DFT results

| Compound | Space group | Case | Functional | Remark | Result | experiment |
|---|---|---|---|---|---|---|
| ordered PtSe<sub>0.5</sub>S<sub>0.5</sub> | #115 | - | HSE06 hybrid DFT | - | average volume per atom 20.1 A^3/atom | - |
| TaNiAl | #216 | (111) facet, without spin polarization | r2SCAN meta-GGA | may be polar | surface energy γ 2.43 J/m^2 | - |
| aluminium antimonide | #113 | (103) facet | r2SCAN+rVV10 | - | surface energy γ 0.66 J/m^2 | - |
| Sr<sub>2</sub>CuBi | #225 | temperature: 300, bands: hse06, carriers: electrons, doping: 19 | AMSET without the carriers' screening of phonons (r2SCAN's bands fitted to HSE06's, with spin-orbit coupling) | - | thermoelectric power from AMSET for 10¹⁹ electrons/cm³ at 300 K -310 μV K⁻¹; AMSET-calculated power factor (PF) at 300 K, maximised over electron concentration 164.9 μW/(cm K²); maximum n-type power factor along the best axis at 300 K (AMSET) 164.9 μW/(cm K²); thermoelectric power factor (PF) anisotropy ratio, best/worst axis, with electron doping optimised for the best axis (AMSET, T = 300 K) 1.0 | - |
| Li<sub>2</sub>Ti<sub>2</sub>O<sub>3</sub> | #166 | - | HSE06 hybrid DFT | - | hole Fermi surface complexity factor (HSE06) 1.4; smallest principal hole effective mass (HSE06) 0.33 m_e; largest eigenvalue of the HSE06 hole effective mass tensor 2.22 m_e; HSE06 minimum direct VB1–VB2 splitting near the VBM 1.01 eV; assured p-type complexity factor at the HSE06 level 1.4; assured valence-band density of states effective mass at the HSE06 level 0.57 m_e | - |
| tetragonal BaTiO3 | P4mm | - | r2SCAN meta-GGA | without LO-TO splitting | highest Γ-point phonon frequency 555 cm-1 | highest zone-centre phonon = 520 cm⁻¹ (tetragonal perovskite, powder, 300 K, Raman spectroscopy) |
| KNaIn2O4 | R-3m | wavelength: 248, thickness: 2000, diameter: 50, bias: 3, gap: HSE06, bands: semilocal | HSE06, with r2SCAN's spin-orbit correction | - | theoretical band gap energy E<sub>g</sub> of the photodiode material 3.68 eV | - |
| Tc4Os4CN | P-6m2 | - | r2SCAN meta-GGA | - | rigidity modulus 238 GPa; elastic modulus 595 GPa | - |
| CuBe2AlS4 | I-4 | (103) surface | r2SCAN meta-GGA | - | surface energy γ 0.79 J/m^2 | - |
| Rb<sub>4</sub>Mg<sub>3</sub>Hg<sub>3</sub>Te<sub>8</sub> | #23 | - | HSE06 hybrid DFT | - | theoretical bandgap 2.10 eV | - |
| CdInGaSnN<sub>4</sub> | #7 | - | Meep, on r2SCAN with the gap of HSE06 | - | WGP extinction ratio at 193 nm 42.1 dB; wire grid polarizer transmission (193 nm) 27 % | - |
| Ni<sub>2</sub>Be<sub>6</sub>Si | #141 | - | r2SCAN meta-GGA | - | theoretical bandgap 0.00 eV | - |